{"compound": "In6P5As", "space_group": "P1", "system": "selenium-on-phosphorus substitution (SeP) (site 4 of 5), 1/10 substitution", "method": "DFT (PBE)", "lattice constant a [angstrom]": 4.297, "unit cell dimension b [angstrom]": 7.390, "lattice parameter c [angstrom]": 11.27, "mean distance between the dopant and its 4 nearest neighbours [angstrom]": 2.765, "per-atom volume change ΔV/V_0 [%]": 2.621}
{"compound": "TiGaCl6", "system": "neutral titanium vacancy (VTi) in a sheet, 32-atom cell, chemical potentials of the pure elements", "method": "DFT (PBE)", "E_f [eV]": 3.29}
{"compound": "ordered KMg0.5Zn0.5F3", "space_group": "Fm-3m", "system": "thallium-on-magnesium substitution (TlMg), x_Tl = 25%", "method": "r2SCAN meta-GGA", "net spin magnetisation per cell [Bohr magnetons]": 1, "largest on-site spin moment [Bohr magnetons]": 0.199}
{"compound": "InGaSb2", "space_group": "P3m1", "system": "(11-20) surface, 4.5 Å film", "method": "RPBE", "E_vac − E_VBM [eV]": 4.93}
{"compound": "hexagonal zinc metatitanate", "system": "neutral zinc vacancy (VZn), 40-atom simulation cell", "method": "r2SCAN meta-GGA", "net spin magnetisation per cell [Bohr magnetons]": 2, "largest on-site spin moment [Bohr magnetons]": 0.151}
{"compound": "Ga5AlP6", "space_group": "P3m1", "system": "neutral gallium-on-phosphorus antisite (GaP) (site 2 of 6), 36-atom cell, chemical potentials of the pure elements", "method": "PBE+D3(BJ)", "remark": "doubtful: it includes the strain energy of another functional's geometry", "E_f [eV]": 2.43}
{"compound": "MgAgN (010)", "space_group": "Pnma", "system": "5.4 Å slab", "method": "vdW-DF-C09", "remark": "doubtful: it includes the strain energy of another functional's geometry", "surface energy per unit area [J/m²]": 1.54}
{"compound": "AuBe5-type LuCu5", "system": "platinum-on-copper substitution (PtCu) (6-fold site), 1/20 substitution", "method": "DFT (PBE)", "average DOS within approximately ±0.4 eV of the Fermi level [states/eV per atom]": 0.467}
{"compound": "Mn2TiSnO6", "space_group": "R3", "system": "Bi substituting for Ti, 1 in 4", "method": "DFT (PBE)", "lattice constant a [angstrom]": 5.350, "lattice parameter c [angstrom]": 14.52, "mean distance between the dopant and its 6 nearest neighbours [angstrom]": 2.339, "per-atom volume change ΔV/V_0 [%]": 2.844}
{"compound": "orthorhombic tridymite (silica)", "space_group": "C222_1", "system": "(110) face, 4.4 Å slab", "method": "WC", "CBM depth below vacuum [eV]": 2.28, "experiment": "SiO2 (amorphous): electron affinity = 0.9 eV (300 K, approximate)"}
{"compound": "Sn3Ge3SeS2Te3 (010)", "space_group": "Cm", "system": "18.6 Å slab", "method": "HSE06@PBE", "calculated E_g^dir [eV]": 0.775}
{"compound": "Y3In2AlGa2N8", "space_group": "Cm", "method": "DFT (PBEsol)", "mass per unit volume [g/cm3]": 6.675, "average nearest-neighbor distance [angstrom]": 2.185, "lattice constant a [angstrom]": 21.19, "unit cell dimension b [angstrom]": 3.232, "lattice parameter c [angstrom]": 5.666, "cell angle beta (conventional cell) [°]": 96.47}
{"compound": "EuAgAs", "space_group": "P6_3/mmc", "system": "neutral arsenic vacancy (VAs), 24-atom simulation cell", "method": "DFT (PBE)", "avg. 1NN radial relaxation around the defect (+ outward, − inward) [angstrom]": -0.281, "maximum atomic displacement in the host lattice [angstrom]": 0.281}
{"compound": "CoNiSi4", "space_group": "Pmmn", "system": "neutral cobalt vacancy (VCo), 24-atom simulation cell", "method": "DFT-LDA", "average DOS within approximately ±0.4 eV of the Fermi level [states/eV per atom]": 0.237}
{"compound": "ordered Cd0.5Zn0.5Te (100)", "space_group": "Pmn2_1", "system": "4.5 Å slab", "method": "PBE0@PBE", "calculated band gap E_g [eV]": 3.87}
{"compound": "WMo3Ge4Si4", "space_group": "P4mm", "system": "Bi substituting for Si (next to 3 Ge, 3 Mo, 2 Si and 2 W), 1 in 8", "method": "WC", "average DOS within approximately ±0.4 eV of the Fermi level [states/eV per atom]": 0.248}
{"compound": "ordered InSe0.5S0.5", "space_group": "P4/mmm", "method": "PET-MAD-S 1.6 (machine-learned potential)", "volume per atom [Å^3/atom]": 23.9}
{"compound": "ordered W0.75Mo0.25SO", "space_group": "Cm", "method": "PBE+D3(BJ)", "mass per unit volume [g/cm3]": 7.906, "average nearest-neighbor distance [angstrom]": 2.148, "lattice constant a [angstrom]": 23.19, "unit cell dimension b [angstrom]": 2.985, "lattice parameter c [angstrom]": 5.101, "cell angle beta (conventional cell) [°]": 92.69}
{"compound": "MoSSe", "space_group": "P-6m2", "system": "antimony-on-molybdenum substitution (SbMo) (next to 6 S), 1/8 substitution", "method": "DFT-LDA", "remark": "doubtful: it includes the strain energy of another functional's geometry", "substitution energy [eV]": 5.05}
{"compound": "LaCe2Ir9", "space_group": "R3m", "method": "r2SCAN meta-GGA", "volume per atom [Å^3/atom]": 18.1}
{"compound": "Ge3Si3N8", "space_group": "P-6", "system": "C substituting for N (next to 1 Ge and 2 Si), 12.5% C", "method": "DFT (PBE)", "calculated largest energy gap near the Fermi level [eV]": 1.686, "calculated gap between the highest occupied and lowest unoccupied levels [eV]": 0.310}
{"compound": "Al4Hf2C5", "space_group": "R-3m", "system": "In substituting for Al (site 1 of 2), 8.33% In", "method": "DFT (PBE)", "average DOS within approximately ±0.4 eV of the Fermi level [states/eV per atom]": 0.145}
{"compound": "Bi3Se4", "space_group": "R-3m", "method": "PBE+D4", "average DOS within approximately ±0.2 eV of the Fermi level [states/eV per atom]": 0.390}
{"compound": "ilmenite-type ZnSnO3", "space_group": "R-3", "method": "HSE06@PBE", "calculated band gap E_g [eV]": 3.24, "experiment": "band gap = 3.7 eV (powder, optical absorption)"}